corundum-type In2O3 [R-3c], (0001) surface, 7.4 Å film; CHGNet 0.3.0 (machine-learned potential); surface energy: 0.75 J/m²
trigonal Ti3Sr2BaO9 [P-3m1], neutral O monovacancy (V_{O}) (site 2 of 2), 30 atoms per supercell; PW91 (remark: doubtful); net spin moment of the cell: 0.441 μB; largest spin moment on one atom: 0.106 μB
B2SbP [P-4m2]; PET-OMAD-S+D3(BJ) (machine-learned potential); energy of mixing from BSb and BP in the F-43m structure: 110.5 meV/atom
hexagonal tantalum nitride (TaN) [P-62m], neutral Ta monovacancy (V_{Ta}) (6-fold site), in the tantalum-rich limit, using a cell of 36 atoms; r²SCAN+rVV10 (remark: doubtful: it includes the strain energy of another functional's geometry); defect formation energy: 3.99 eV
NbWSe4 [Cm], sheet, 2 layers; optB88-vdW; work function: 5.76 eV
monoclinic SnGeO4(010) slab [P21/c], 4.7 Å thick layer; PET-MAD-S 1.6 (machine-learned potential); surface energy: 1.21 J/m²
hcp Sc [P63/mmc], (0001) surface, 20.3 Å film; PBEsol; work function: 3.55 eV [experiment: Sc (P63/mmc): work function = 3.5 eV]
triclinic Ga2InAs3 [P1], neutral Ga monovacancy (V_{Ga}) (site 1 of 4), 24-atom cell, μi = μi(pure element); r²SCAN (remark: doubtful); defect formation energy: 3.50 eV